{"formula": "CIN", "sg": "R3m, rhombohedral", "case": "at 1 gigapascals", "xc": "HSE06+D3", "change in volume [%]": -12.62}
{"formula": "Cr2FeCo3Ga2C2", "sg": "Fmmm, orthorhombic", "xc": "SevenNet-0 (machine-learned potential)", "transverse speed of sound in a polycrystal [km/s]": 2.874, "elastic Debye temperature [K]": 434.3}
{"formula": "Ir2SbAsSe2", "sg": "P21, monoclinic", "xc": "MACE-MPA-0 (machine-learned potential)", "transverse speed of sound in a polycrystal [km/s]": 2.769, "elastic Debye temperature [K]": 342.3}
{"formula": "Lu2ZnTiO6", "sg": "R-3", "xc": "PBEsol", "formation energy [eV per atom]": -2.96}
{"formula": "Zr4Mo", "sg": "I4/m, tetragonal", "xc": "PET-OMAD-S (machine-learned potential)", "formation energy [eV per atom]": -0.03}
{"formula": "RuNiMgGa", "sg": "F-43m, cubic", "xc": "PET-OMat-S (machine-learned potential)", "shear modulus (Hill average) [GPa]": 71.70, "Young's modulus (Hill average) [GPa]": 185.1, "elastic constant C11 [GPa]": 214.6, "elastic constant C12 [GPa]": 113.7, "elastic constant C44 [GPa]": 90.77, "Poisson's ratio (Hill average)": 0.291}
{"formula": "AgTlI2", "sg": "I4/mcm, tetragonal", "case": "at 4 gigapascals", "xc": "r²SCAN", "volume [Å³ per atom]": 30.1, "experimental value": "AgTlI2 (I4/mcm) at ambient pressure: volume = 33.30 Å³/atom (diffraction)"}
{"formula": "Na4SSe", "sg": "R-3m", "xc": "r²SCAN", "density [g/cm³]": 2.312, "mean distance to the nearest neighbour [Å]": 2.839, "lattice constant a [Å]": 4.688, "lattice constant c [Å]": 22.98, "mean distance from the Na site to its first shell of neighbours [Å]": 3.048}
{"formula": "Ba5SrS2Se4", "sg": "C2/m, monoclinic", "xc": "HSE06", "lattice constant a [Å]": 23.89, "lattice constant b [Å]": 4.595, "lattice constant c [Å]": 7.963, "density [g/cm³]": 4.653, "mean distance to the nearest neighbour [Å]": 3.215, "β of the conventional cell [°]": 109.5}
{"formula": "Ag2HgGeSe4", "sg": "I-4, tetragonal", "xc": "HSE06", "calculated smallest direct gap [eV]": 0.826, "hole mass (harmonic mean over directions) [m_e]": 0.359}
{"formula": "VHfS3Se", "sg": "P3m1, trigonal", "xc": "LDA", "formation energy [eV per atom]": -1.34}
{"formula": "Zr2WV3", "sg": "R-3m, rhombohedral", "xc": "PET-OMat-S (machine-learned potential)", "lowest optical phonon at the zone centre (negative if imaginary) [cm⁻¹]": 124.6}
{"formula": "ordered GaAs0.75P0.25", "sg": "Amm2, orthorhombic", "xc": "PET-OMat-S+D3(BJ) (machine-learned potential)", "highest zone-centre vibration of the computed cell [cm⁻¹]": 355.6, "energy of mixing from GaAs and GaP in the P42/mnm structure [meV/atom]": 5.833}
{"formula": "CsBe2BO3F2", "sg": "R32, rhombohedral", "xc": "PBEsol", "remark": "without LO-TO splitting", "highest zone-center phonon frequency [cm⁻¹]": 1282}
{"formula": "AlGeSi6", "sg": "R3, rhombohedral", "case": "lattice fixed to that of SnGeSi6", "xc": "PBEsol", "mean distance to the nearest neighbour [Å]": 2.393, "mean distance from the Al site to its 5 nearest neighbours [Å]": 2.654}
{"formula": "ordered Mg0.8Zn0.2S0.8Te0.2", "sg": "Imm2, orthorhombic", "xc": "r²SCAN", "lowest optical phonon at the zone centre (negative if imaginary) [cm⁻¹]": 47.50}